DFT results

At the DFT-PBE level, SnZnO2 (P4/mmm, #123) shows an average volume per atom of 13.8 Å^3/atom.
According to GW (G0W0@PBE), InBN2 (P3m1, #156) has a calculated direct band gap of 1.563 eV.
At the DFT (LDA) level, rutile-type SiO2 (P = 2 GPa) shows an average volume per atom of 7.6 Å^3/atom. Experimentally, SiO2 (P42/mnm) at ambient pressure has a volume of 7.75 Å³/atom (diffraction).
According to DFT-PBEsol, CsCuS2 (Cmcm) has an average volume per atom of 33.9 Å^3/atom.
At the DFT (r2SCAN) level, Y2ScAlN4 (P4mm, #99) (remark: without LO-TO splitting) shows a highest optical phonon frequency at Γ of 817 cm⁻¹.
At the DFT-PBEsol level, ZrRu2Nb2N5 (Imm2) (at 15 GPa) shows a density of electronic states g(E) within roughly 0.2 eV on either side of the Fermi level of 0.479 states/eV per atom.
According to DFT (r2SCAN), CsScFeF6 (Imma) has a magnetization M of 0.00 Bohr magnetons per atom.
At the PET-MAD-S 1.6+D3(BJ) (machine-learned potential) level, BaZn2F6 (P-3m1, #164) shows an average volume per atom of 13.6 Å^3/atom.
According to DFT-PBEsol, Hf2Zr3TiN6 (P3m1) (-3.6% biaxial strain in the (0001) plane) has a perpendicular strain ε_⊥ along the (0001) normal of 3.023 %.
According to DFT-PBEsol, Ag2CuIn (I-4m2, #119) has an average volume per atom of 16.4 Å^3/atom.
At the DFT-PBEsol level, TaNbO5 (Pmc21) shows a calculated band gap of 2.75 eV.
According to r²SCAN+rVV10, Sn9Si3O16 (C222, #21) ((001)-plane biaxial strain: +3%) has an electron effective mass of 0.56 m₀.
At the DFT (LDA) level, Co2B (I4/mcm) shows a magnetization M of 0.57 Bohr magnetons per atom. Measurements on Co2B (I4/mcm) find a saturation moment per atom of 0.507 μB (Al2Cu type, bulk magnetic measurements).
At the DFT-PBEsol level, GdBi (Fm-3m) shows a magnetization M of 3.49 Bohr magnetons per atom.
At the HSE06@PBE level, a free-standing 2D crystal of Hf2SnS3Se3 shows an electron affinity (EA) of 5.16 eV.
According to PET-OMAD-S (machine-learned potential), ZnMg (P4/mmm, #123) (remark: doubtful) has an average volume per atom of 17.2 Å^3/atom.
According to MACE-MPA-0 (machine-learned potential), Ag3Ni3Sn2 (P-6m2, #187) has a polycrystalline shear modulus in the Voigt-Reuss-Hill approximation of 31.11 GPa, an E_VRH of 84.56 GPa, an elastic stiffness c11 of 132.3 GPa, an elastic stiffness c12 of 77.32 GPa, an elastic stiffness c13 of 80.58 GPa and an elastic stiffness c33 of 162.7 GPa.
At the DFT-PBEsol level, AgBiO2 (P6_3/mmc, #194) shows a total-energy difference E − E_P4mm of -140.1 meV/atom.
According to r²SCAN+D3(BJ), TiZrS4 (P-3m1) (-2.4% biaxial strain in the (0001) plane) has a lattice parameter a of 3.463 Å, a c-axis lattice parameter of 23.22 Å, a density of 3.682 g/cm^3, a mean NN distance of 2.475 Å, a minimum first-shell distance around Zr of 2.520 Å and a longest Zr–neighbour distance in the first coordination sphere of 2.520 Å.
At the DFT-PBE level, BiSbO4 (I4_1/a, #88) shows a harmonic mean of the directional hole effective masses of 1.497 m₀.
At the DFT-PBE level, InAl2Sb3 (P3m1, #156) shows a harmonic mean of the directional hole effective masses of 0.088 m₀.
At the PET-MAD-S 1.6 (machine-learned potential) level, GaAl2BSb4 (P3m1, #156) shows an elastic stiffness c44 of 28.73 GPa.
According to DFT-PBEsol, ZrTaN2 (P-3m1, #164) has an elastic stiffness c13 of 160.7 GPa, an elastic stiffness c33 of 658.8 GPa, an elastic stiffness c44 of 194.2 GPa, an unscreened plasma energy averaged over polarisation directions of 5.363 eV, a Drude plasma frequency for light polarized in the basal plane of 5.907 eV and a Drude plasma frequency for light polarized along c of 4.064 eV.
According to DFT-PBE, Na2TaNbO6 (P4/m) (+3% biaxial strain in the (001) plane) (remark: doubtful) has a harmonic mean of the directional hole effective masses of 1.694 m₀.
At the DFT-PBE level, WVS4 (Cmmm, #65) shows a magnetization M of 0.08 Bohr magnetons per atom.
According to DFT-PBE, zinc-blende HgSe (F-43m) (+4.5% biaxial strain in the (001) plane) has an energy relative to the unstrained structure of 12.66 meV/atom and an average in-plane normal stress (+ tensile, − compressive) of 1.448 GPa.
At the PBE+D4 level, LaSbN2Cl2 (Pmm2) shows an average volume per atom of 22.5 Å^3/atom.
At the DFT-PBE level, Cu3In2GaO6 (C2/m, #12) shows an average volume per atom of 13.4 Å^3/atom.
According to PET-OMat-S (machine-learned potential), HgZnS2 (P63mc) has a bulk modulus of 57 GPa.
According to SevenNet-0 (machine-learned potential), Cd3Hg3S4Se2 (Cm, #8) has a formation energy of -0.39 eV per atom.
At the DFT-PBE level, fcc In shows an average volume per atom of 27.5 Å^3/atom. Measurements on In (I4/mmm) find a volume of 26.02 Å³/atom (diffraction).
According to rSCAN, Pb2ZrTiO6 (P4/mmm) (started as Cmmm) (remark: doubtful: it includes the strain energy of another functional's geometry) has a formation energy of -2.65 eV per atom.